DFT results

Formula & Space group & System & experiment & Method & Remark & Result \\
\hline
AlZnFe$_2$ & No. 139 & AFM, alternating (110) planes & - & r2SCAN & - & density 6.691 g/cm³; mean distance to the nearest neighbour 2.528 Å \\
orthorhombic perovskite TiCdO$_3$ & No. 62 & under uniaxial strain of +1.6% in the [001] direction & unstrained TiCdO3 (Pnma): band gap = 2.8 eV (powder, diffuse reflectance) & EV93 & - & calculated smallest direct gap 2.341 eV \\
Ga$_2$Ti$_5$C$_3$ & No. 166 & - & - & PBEsol & - & density of states within about 0.2 eV of the Fermi level 0.324 states/eV per atom \\
CdMgSeTe & No. 156 & - & - & PBEsol & - & calculated smallest direct gap 0.774 eV \\
YGeTaO$_6$ & No. 163 & - & - & BLYP & doubtful: it includes the strain energy of another functional's geometry & energy of formation -2.7 eV/atom \\
CsMg$_4$SbBi$_2$ & No. 123 & - & - & PBEsol & - & lowest optical phonon at the zone centre (negative if imaginary) 41.86 cm⁻¹ \\
Nb6Cr5Ni & Immm & -3.6% uniaxial strain along [001], other dimensions held & - & PBEsol & - & calculated band gap 0.0 eV \\
In3Ga2BN6 & P3m1 & - & - & r2SCAN & doubtful: the gap is so narrow that the bands may be crossed or inverted & calculated band gap 0.1 eV \\
Pd9AuSn2 & P4/mmm & - & - & r2SCAN & - & elastic constant C33 203.8 GPa; elastic constant C44 59.03 GPa; Poisson's ratio (Hill average) 0.392; longitudinal speed of sound in a polycrystal 4.270 km/s; transverse speed of sound in a polycrystal 1.798 km/s; elastic Debye temperature 240.9 K \\
InNi$_2$CoSb & No. 187 & - & - & HSE06 & - & density of states within about 0.2 eV of the Fermi level 0.446 states/eV per atom \\
AgPdSc$_2$ & No. 225 & - & - & r2SCAN & - & calculated band gap 0.0 eV \\
In$_2$Ba$_3$Se$_6$ & No. 139 & - & - & HSE06 & - & calculated band gap 0.0 eV \\
VRb$_2$SeCl$_5$ & No. 107 & - & - & PBEsol & - & calculated smallest direct gap 0.580 eV \\
Ga$_3$Al$_3$Mn$_2$ & No. 10 & - & - & HSE06 & - & calculated band gap 0.0 eV \\
PtCo$_3$Fe & No. 11 & at 8 gigapascals & - & PBEsol & - & volume 11 Å³/atom \\
MoW$_3$S$_8$ & No. 44 & at 4 gigapascals & - & rev-vdW-DF2 & doubtful & mean electron mass 0.50 m_e \\